DFT results

At the GGA-PBEsol level, the Ga₂Al₂GeO₈ (001) surface (space group C2/m, monoclinic) (7.6 Å thick layer) shows an electron affinity of 5.43 eV. According to GGA-PBEsol, F_O (6-fold site) in tetragonal perovskite SrHfO₃ (on 1 of 18 sublattice sites) has a calculated maximum bandgap in the neighbourhood of the Fermi energy of 4.168 eV and a calculated HOMO-LUMO gap of 0.000 eV. In experiments on undoped SrHfO3 (cubic perovskite, Pm-3m), the band gap is 6.1 eV. According to HSE06@PBE, WTe₂ (space group R3m, rhombohedral) has a calculated electronic band gap of 1.26 eV. Measurements on WTe2 (Pmn21) find a band gap of 0.07 eV (nanostructure, 1 layer, micro-focus laser ARPES at 30-40 K). According to GGA-PBEsol, Bi_Ge in PtGe₂ (space group Pnnm, orthorhombic) (on 1 of 16 sublattice sites) has a lattice parameter a of 5.739 Å, a b-axis length of 6.236 Å, a unit-cell parameter c of 3.023 Å, an average of the 4 shortest interatomic distances from the doping site of 2.744 Å and a change in cell volume per atom of 3.351 %. At the r²SCAN+rVV10 level, ordered Sn₂.₅Ge₀.₅C₂ (space group Cm, monoclinic) shows a lattice parameter a of 6.362 Å, a b-axis length of 3.673 Å and a unit-cell parameter c of 15.57 Å. According to GFN1-xTB (tight binding), ordered GaAs₀.₂₅P₀.₇₅ (space group P4̄3m, cubic) has a G_Hill of 34.61 GPa, a VRH Young's modulus of 88.44 GPa, a largest normal-mode wavenumber at the simulation cell's Brillouin-zone center of 307.6 cm^-1, an energy relative to the composition-weighted average of GaAs and GaP in their F4̄3m forms of -15.86 meV per atom, a polycrystalline Poisson's ratio ν (Hill average) of 0.278 and a theoretical Vickers hardness (Hv, empirical model) of 5.227 GPa. According to optB88-vdW, La₃ScO₆ (space group R3, rhombohedral) has a cell volume per atom of 15.9 A^3/atom. According to GGA-PBEsol, ordered ZnTe₀.₅Se₀.₂₅S₀.₂₅ (space group P4̄2m, tetragonal) has a cell volume per atom of 24.2 A^3/atom.